Calculated properties

With DFT-HSE06, we obtain for a sheet of WSTe a theoretical Eg (direct) of 2.199 eV. Calculations on tungsten carbide (WC) (space group F-43m) with DFT-PBEsol yield a heat of formation of 0.54 eV per atom. In the lab, WC (P-6m2) shows a formation enthalpy of -37.7 kJ/mol (298 K). With DFT-PBE, we obtain for Rb2PbCdCl6 (space group P4/mmm) an average volume per atom of 34.1 Å³ per atom. Calculations on tetragonal calcium titanate (-1.2% biaxial strain parallel to (001)) with DFT-PBEsol yield an average volume per atom of 10.8 Å³ per atom. In experiments on unstrained CaTiO3 (I4/mcm), the volume is 11.76 Å³/atom (298 K, diffraction). With RPBE, we obtain for HgMg7Te8 (space group Pm) a hole effective mass mh* harmonically averaged over directions of 0.453 m0. With LAK, we obtain for Ta3AlC2 MAX phase (+1.2% biaxial strain parallel to (0001)) a density of states N(E) averaged over approximately EF ± 0.4 eV of 0.185 states/eV per atom. With PET-MAD-S 1.6 (machine-learned potential), we obtain for Zr2Ge2PI (space group P4mm) a lowest optical phonon frequency at Γ (imaginary shown as negative) of 77.23 cm^-1. With DFT-PBE, we obtain for Sr2HfTiO6 (space group Amm2) (-0.8% biaxial strain parallel to (001)) (remark: doubtful) a hole effective mass mh* harmonically averaged over directions of 1.318 m0. Calculations on GeSiO4 (space group Pmn21) (shear strain of +4.5% between the [001] and [100] directions) with DFT-r2SCAN yield a me* of 0.40 m0. With DFT-PBEsol, we obtain for BeCdSeTe (space group P3m1) a bulk modulus B0 of 54 GPa. Calculations on a sheet of InScSe3 with r2SCAN+SOC (remark: doubtful) yield an electron affinity (EA) of 4.63 eV. Calculations on Mg4SiGe (space group R-3m) (+1.6% biaxial strain parallel to (0001)) with PBE0@PBE yield a theoretical Eg (direct) of 1.844 eV.